Hf2SnBaO6 [P4/mmm], at a pressure of 10 GPa by DFT-r2SCAN -> volume 13 Å³ per atom
SnTiSr2O6 [I4/m], uniaxially strained by +1.5% along [001] by DFT-PBEsol -> volume 13 Å³ per atom
NiSi [Pmmn], uniaxially strained by -1.2% along [010] by DFT-PBE -> volume 12 Å³ per atom; vs measured: unstrained NiSi (Pnma): volume = 12.15 Å³/atom (diffraction)
2H-GaCuO2 by DFT-PBEsol -> volume 11 Å³ per atom; vs measured: GaCuO2 (R-3m): volume = 11.32 Å³/atom (diffraction)
4H-SiC [P63mc], started as P63mc by RPBE -> volume 11 Å³ per atom; vs measured: SiC (R3m): volume = 10.36 Å³/atom (diffraction)
face-centered cubic Ag by GFN1-xTB (tight binding) -> volume 19 Å³ per atom; vs measured: volume = 17.05 Å³/atom (293 K, diffraction)
SrIn2TiO6 [R32] by DFT-PBEsol -> volume 13 Å³ per atom
GaInCdS4 [P222] by PBEsol+D3(BJ) -> volume 23 Å³ per atom; vs measured: GaInCdS4 (P3m1): volume = 24.13 Å³/atom (diffraction)
C [Fd-3m], -1% uniaxial strain along [110] by GFN1-xTB (tight binding) -> volume 6 Å³ per atom; vs measured: unstrained C (Fd-3m): volume = 5.67 Å³/atom (313 K, diffraction)
BaZnO2 [P3121] by MACE-MPA-0 (machine-learned potential) -> volume 18 Å³ per atom; vs measured: volume = 17.00 Å³/atom (diffraction)
Al2InNiBe2 [Pm], at a pressure of 12 GPa by PET-MAD-S 1.6 (machine-learned potential) -> volume 13 Å³ per atom
Sc3Si2N3O4 [I-4m2] by DFT-PBEsol -> volume 9 Å³ per atom